Compound; Symmetry; System; Functional; Remark; Computed band gap [eV]; measured
HfPtSe3Te; Pm; sheet, 2 layers; PBE+D3(BJ); -; 0.0; -
TiNbO4; Pmn21; -; DFT (PBE); -; 0.0; -
Pb5CdTe6; C2/m; -; r2SCAN meta-GGA; -; 0.6; -
K4AgAuSb2; C2/m; -; HSE06 hybrid DFT; -; 1.4; -
GeSc2Se2Te2; Imm2; (100) face, 5.6-Å-thick slab; HSE06 hybrid DFT; -; 1.1; -
Sc3SbAs2Se3Te6; -; sheet; HSEsol; -; 0.9; -
LaYO3; P3m1; (11-20) surface, 7.6 Å film; DFT (PBEsol); -; 2.9; -
CaAl2C2; P2/m; (110) face, 5.0-Å-thick slab; DFT (PBE); doubtful: the gap is so narrow that the bands may be crossed or inverted; 0.1; -
HgP4; P21/c; -; LAK; -; 1.1; -
aluminium nitride; -; (11-20) face, 4.7-Å-thick slab; HSE06@PBE; -; 3.2; bulk AlN (wurtzite, P63mc): band gap 6.2 eV (300 K, direct)
IrCo3Ru2; P-3m1; -; DFT (PBEsol); -; 0.0; -
Sn2SiGeO8; Pm; -; GW (G0W0 from PBE); -; 2.8; -
Ti2GeO6; C2; -; PW91; -; 3.7; -
aluminium arsenide; -; (110) face, 6.1-Å-thick slab; r2SCAN meta-GGA; -; 0.6; bulk AlAs (F-43m): band gap 2.16 eV
LiCuClBr; P3m1; (11-20) surface, 3.9 Å film; HSE06 hybrid DFT; -; 4.1; -
MgCd2O3; Cm; -; DFT-LDA; -; 0.2; -
tin(II) oxide; Pmn21; sheet, 1L; optB88-vdW; -; 2.5; SnO (P4/nmm): optical gap 4.2 eV (nanostructure, 1 layer, electron energy-loss onset)
CuAl5; Cmmm; (100) face, 5.9-Å-thick slab; DFT (PBEsol); -; 0.0; -
TiVNb2O8; Immm; -; DFT (PBEsol); -; 0.0; -
Sr2H3I; P-3m1; (11-20) face, 6.4-Å-thick slab; DFT-LDA; -; 2.4; -
TiNbCN; R3m; -; optB86b-vdW; -; 0.0; -
CaBe2AsP; C2/m; -; HSE06@PBE; -; 1.3; -
2H-tungsten(IV) telluride; P63/mmc; sheet, 2 ML; PBE+SOC; -; 0.8; WTe2 (1T'): band gap 0.06 eV (monolayer, film, epitaxial, approximate, spin-orbit gap, STS and ARPES)
YLuN2; P4/mmm; (110) face, 7.1-Å-thick slab; HSE06 hybrid DFT; -; 1.2; -